Simulation summary

[PBE] TiWCoAl5 (space group P4/mmm, tetragonal): single-crystal elastic constant C33 = 233.4 GPa, single-crystal elastic constant C44 = 93.39 GPa, VRH Poisson's ratio = 0.288
[LDA] Ga4Te2SeS (space group P3m1, trigonal): single-crystal elastic constant C33 = 31.45 GPa, single-crystal elastic constant C44 = 8.94 GPa, VRH Poisson's ratio = 0.273
[PBE+D3(BJ)] hafnium diselenide (HfSe2) (space group P63mc, hexagonal), at the lattice parameters of HfS2: single-crystal elastic constant C33 = 117.8 GPa, single-crystal elastic constant C44 = 23.10 GPa, VRH Poisson's ratio = 0.278
[PBE] HZO (HfZrO4) (space group I-4m2, tetragonal): single-crystal elastic constant C33 = 222.4 GPa, single-crystal elastic constant C44 = 21.78 GPa, VRH Poisson's ratio = 0.392, polycrystalline P-wave velocity = 6.040 km/s, S-wave velocity of the polycrystalline material = 2.543 km/s, θD from the mean sound velocity = 353.3 K
[PBEsol] anti-La2O3-type Mg3Sb2: single-crystal elastic constant C33 = 82.31 GPa, single-crystal elastic constant C44 = 17.78 GPa, VRH Poisson's ratio = 0.311, polycrystalline P-wave velocity = 4.196 km/s, S-wave velocity of the polycrystalline material = 2.196 km/s, θD from the mean sound velocity = 248.1 K [expt.: longitudinal speed of sound = 3.794 km/s (polycrystal, resonant ultrasound spectroscopy), transverse speed of sound = 1.98 km/s, Debye temperature = 241 K (single crystal, calorimetric, T^3 term of low-temperature heat capacity)]
[PBE] Al2PAs (space group R3m, rhombohedral): single-crystal elastic constant C33 = 148.8 GPa, single-crystal elastic constant C44 = 38.09 GPa, VRH Poisson's ratio = 0.258, Vickers hardness (empirical model) = 6.510 GPa, polycrystalline P-wave velocity = 6.649 km/s, S-wave velocity of the polycrystalline material = 3.799 km/s
[PBE] MgZn3O4 (space group P3m1, trigonal): single-crystal elastic constant C33 = 186.2 GPa, single-crystal elastic constant C44 = 39.78 GPa
[PBE] LaSnPb2 (space group P4/mmm): single-crystal elastic constant C33 = 66.69 GPa, single-crystal elastic constant C44 = 27.32 GPa, VRH Poisson's ratio = 0.309, polycrystalline P-wave velocity = 2.898 km/s, S-wave velocity of the polycrystalline material = 1.522 km/s, θD from the mean sound velocity = 163.3 K